SnO, 2D sheet, isotropic in-plane strain of +0.8%
functional: DFT-PBE
CBM depth below vacuum: 2.9 eV

SrFeO2 (space group #123)
functional: DFT-PBEsol
electronic DOS g(E_F): 0.815 states/eV per atom
mean magnitude of the group velocity on the Fermi surface: 1.770 10⁵ m/s
spin polarization near E_F: -99.43 %
max. atomic spin moment m_s: 3.474 μB
expt.: ordered moment 3.6 μB (for Fe, 10 K, neutron powder diffraction)